## triclinic zinc tin mercury sulfide Zn₃SnHg₂S₆ in P1, -2.4% uniaxial strain parallel to [100]
DFT (r2SCAN) results
V/N: 23.4 Å^3/atom

## C15 ZrCo₂ in Fd3̄m, (001) in-plane biaxial strain of +1.5%
DFT (PBEsol) results
V/N: 13.3 Å^3/atom
lab value: unstrained ZrCo2 (Fd-3m): volume 13.89 Å³/atom (diffraction)

## orthorhombic tantalum titanium molybdenum silicide Ta₂TiMoSi₄ in Pmm2
SevenNet-l3i5 (machine-learned potential) results
V/N: 15.6 Å^3/atom

## AlGeTaO6 in P42nm, +3% uniaxial strain along [001]
PET-OMat-S+D3(BJ) (machine-learned potential) results
V/N: 10.3 Å^3/atom

## Zr2ScNi3 in Immm
DFT (r2SCAN) results
V/N: 16.3 Å^3/atom

## monoclinic hafnium titanium cobalt boride HfTiCo₂B₆ in C2/m, under 10 GPa
DFT (PBEsol) results
V/N: 8.2 Å^3/atom

## Mo4Cu3 in Fmmm, +3.6% uniaxial strain along [001]
DFT (PBEsol) results
V/N: 13.8 Å^3/atom

## monoclinic intermetallic Sc₈Cd₃Ag in C2/m
PET-OMAD-S (machine-learned potential) results
V/N: 21.8 Å^3/atom